Simulation summary

CrAu4 (I4/m), +0.5% uniaxial strain along [100] by PBEsol => density of states within about 0.2 eV of the Fermi level 0.517 states/eV per atom, spin polarisation near the Fermi level 30.84 %, largest spin moment on one atom 3.575 μB; vs experiment: unstrained CrAu4 (Au4X structure, I4/m): ordered moment 3.2 μB (for Cr, literature magnetic measurement)
tetragonal SnCa2PBr3 (P4/mmm) by PBEsol => density of states within about 0.2 eV of the Fermi level 0.114 states/eV per atom
rhombohedral PbGeCSi (R3m), at 4 GPa by revPBE => density of states within about 0.2 eV of the Fermi level 0.374 states/eV per atom, mean Fermi velocity 9.110 10⁵ m/s
TiWC (P3m1) by r²SCAN+rVV10 => density of states within about 0.2 eV of the Fermi level 0.238 states/eV per atom, mean Fermi velocity 2.364 10⁵ m/s
tetragonal Nb2Ta2HfN5 (I4mm) by revTPSS => density of states within about 0.2 eV of the Fermi level 0.351 states/eV per atom
Pb2TiMoO6 (Fm-3m), on the lattice of Ba2TiMoO6 by LDA => density of states within about 0.2 eV of the Fermi level 0.424 states/eV per atom
monoclinic SnGe3 (C2/m) by revPBE (remark: doubtful) => density of states within about 0.2 eV of the Fermi level 0.049 states/eV per atom
Ti2W2Co5Ni (P4/mmm) by PBEsol => density of states within about 0.2 eV of the Fermi level 1.044 states/eV per atom, spin polarisation near the Fermi level 3.65 %, largest spin moment on one atom 1.326 μB